Computed values

Ba2SI2 in Ibam
functional: PBE+D3(BJ)
theoretical VBM–CBM gap: 2.74 eV

AuSn2 in I4/mmm, -3.6% biaxial strain in the (001) plane
functional: PET-MAD-S 1.6 (machine-learned potential)
strain energy per atom: 12.27 meV per atom
average of the two in-plane principal stresses (tension taken as positive): -2.281 GPa

TaNbS8 in P422
functional: PBEsol
mass density: 4.841 g/cm^3
average nearest-neighbor distance ⟨d_NN⟩: 2.251 Å
a-axis length: 5.465 Å
c lattice constant: 6.089 Å
mean distance d_avg of the 5 nearest atoms from the S site: 2.601 Å

wurtzite magnesium selenide in P63mc
functional: PBE+D3(BJ)
V/N: 25.8 Å³ per atom

CuC5As3H4S in P21, at 4 GPa
functional: PBE+D3
density of states N(E) averaged over approximately E_F ± 0.4 eV: 0.156 states/eV per atom

Ta3Mo in P4/mmm, -1.5% biaxial strain in the (001) plane
functional: LDA
a-axis length: 4.483 Å
c lattice constant: 3.272 Å
mass density: 16.13 g/cm^3
average nearest-neighbor distance ⟨d_NN⟩: 2.775 Å
minimum first-shell distance around Mo: 2.775 Å
longest Mo–neighbour distance in the first coordination sphere: 2.775 Å

Sb2Te2S in R3m
functional: PBE+D3(BJ)
remark: doubtful: the result may have an error that comes from the set-up or the analysis
Sb-site bond distance averaged over the first neighbor shell: 2.962 Å

trigonal selenium, -2% biaxial strain in the (11-20) plane
functional: PBE+D3(BJ)
remark: doubtful
direction-averaged optical dielectric constant: 21.74
lab value: unstrained Se (trigonal, P3121): electronic permittivity = 7.7 (in the basal plane)

boron phosphide (BP), 2D sheet
functional: PBE
E_vac − E_VBM: 5.12 eV

hexagonal barium titanium sulfide in P63/mmc
functional: PBE
E_form: -1.66 eV per atom

In2GaAlS6 in P-6m2, at 2 GPa
functional: r2SCAN
conduction-band effective mass: 0.17 m_e

GaAlNP in Cm, -2% biaxial strain in the (010) plane
functional: PET-MAD-S 1.6 (machine-learned potential)
strain energy per atom: 9.176 meV per atom
average of the two in-plane principal stresses (tension taken as positive): -4.959 GPa

HgZn in P-6m2
functional: PET-OMAD-S (machine-learned potential)
wavenumber of the lowest-lying optical phonon at the Brillouin zone centre (negative if imaginary): 77.13 cm⁻¹

Au3PdCu4Sn4 in Amm2
functional: PBEsol
longest Sn–neighbour distance in the first coordination sphere: 2.898 Å

Ba2SnPbO6 in I4/mmm
functional: r2SCAN
V/N: 15.0 Å³ per atom

lanthanum hexaboride (LaB6) in Pm-3m, at 8 GPa
functional: WC
V/N: 9.7 Å³ per atom
lab value: LaB6 (Pm-3m) at ambient pressure: volume = 10.26 Å³/atom (diffraction)